{"compound": "ZnSe", "space_group": "P4/nmm, no. 129", "expt.": "ZnSe (F-43m): density = 5.263 g/cm³", "method": "r2SCAN+rVV10", "crystal density [g/cm³]": 5.359, "average nearest-neighbour interatomic distance [Å]": 2.507, "lattice constant a [Å]": 4.075, "length of lattice vector c [Å]": 5.388, "mean bond length between the Zn site and its 8 nearest neighbours [Å]": 2.694}
{"compound": "AgCuCl₂", "space_group": "P4̄m2, no. 115", "system": "at a pressure of 2 GPa", "method": "DFT-PBEsol", "remark": "doubtful", "frequency of the lowest Γ-point optical mode (negative values denote imaginary frequencies) [cm^-1]": 28.40}
{"compound": "WCeSr₂S₆", "space_group": "P4/mmm, no. 123", "system": "at a pressure of 8 GPa", "method": "LDA (VWN)", "remark": "doubtful", "magnetic moment [μ_B/atom]": 0.00}
{"compound": "ordered Al₀.₅In₁.₅O₃", "space_group": "R3̄, no. 148", "method": "DFT-PBEsol", "remark": "doubtful: it includes the strain energy of another functional's geometry", "E_f [eV/atom]": -1.90}
{"compound": "TiWSi4", "space_group": "Amm2", "system": "-1.2% uniaxial strain along [001]", "method": "DFT-r2SCAN", "longest center-to-vertex distance in the Ti coordination polyhedron [Å]": 2.682, "mean transverse normal strain [%]": 0.330}
{"compound": "beta-MoGe₂", "space_group": "I4/mmm, no. 139", "system": "-1% (001) biaxial strain", "expt.": "unstrained MoGe2 (Pnma): volume = 15.65 Å³/atom (diffraction)", "method": "DFT-PBE", "average volume per atom [Å3/atom]": 15.5}
{"compound": "Ag₂NaPS₄", "space_group": "I4̄2m, no. 121", "method": "DFT (LDA)", "calculated E_gap [eV]": 1.49}
{"compound": "cubic perovskite AlYO₃", "method": "DFT-PBEsol", "hole conductivity effective mass (directional harmonic mean) [mₑ]": 0.728}
{"compound": "Y₄Se₃", "space_group": "R3̄m, no. 166", "method": "DFT-PBE", "E_f [eV/atom]": -1.54}
{"compound": "ScGaN2", "space_group": "R-3m", "method": "DFT-PBEsol", "static dielectric constant ε_0": 46.1}
{"compound": "VCuRb₂O₄", "space_group": "Cmc2₁, no. 36", "method": "PBE+U", "E_f [eV/atom]": -1.99}
{"compound": "GeSe₂", "system": "nanosheet, +1.6% in-plane biaxial strain", "method": "revTPSS", "E_vac − E_VBM [eV]": 5.79}
{"compound": "Nb₂Zr₃C₅", "space_group": "I4/mmm, no. 139", "system": "at a pressure of 20 GPa", "method": "LAK", "near-Fermi-level density of states (DOS, window half-width ≈ 0.2 eV) [states/eV per atom]": 0.248}
{"compound": "rocksalt LiH", "system": "+1% uniaxial deformation along [111]", "method": "HSE06@PBE", "calculated E_gap [eV]": 3.99}
{"compound": "MoTa₃", "space_group": "P4/mmm, no. 123", "method": "DFT-PBE", "near-Fermi-level density of states (DOS, window half-width ≈ 0.2 eV) [states/eV per atom]": 1.091}
{"compound": "Sn2SSe3", "system": "sheet", "method": "DFT-PBEsol", "remark": "doubtful", "E_vac − E_VBM [eV]": 5.99}